DFT results

We ran GFN1-xTB (tight binding) on monoclinic indium gallium aluminum nitride InGa$_4$AlN$_6$ in Cm and found that its V/N is 13.5 Å^3/atom.
We ran PBE+D3 on monoclinic SnSSe in C2 (C2 order) (remark: doubtful: it relaxed to a cell whose proportions differ from the given one's by over 8%) and found that its E − E(I212121 ordering) is 0.783 meV atom⁻¹.
When CaPbF4 in R-3m (-2% biaxial strain in the (0001) plane) is calculated with PBEsol, the strain perpendicular to the (0001) plane is 2.193 %.
When unstrained ScPb2TaO6 (Fm-3m) is measured, the highest zone-centre phonon is 830 cm⁻¹ (Raman scattering). When orthorhombic scandium lead tantalum oxide ScPb$_2$TaO$_6$ in Amm2 (+2% biaxial strain in the (001) plane) is calculated with PET-OMat-S (machine-learned potential) (remark: without LO-TO splitting), the top zone-centre optical mode is 678 cm⁻¹.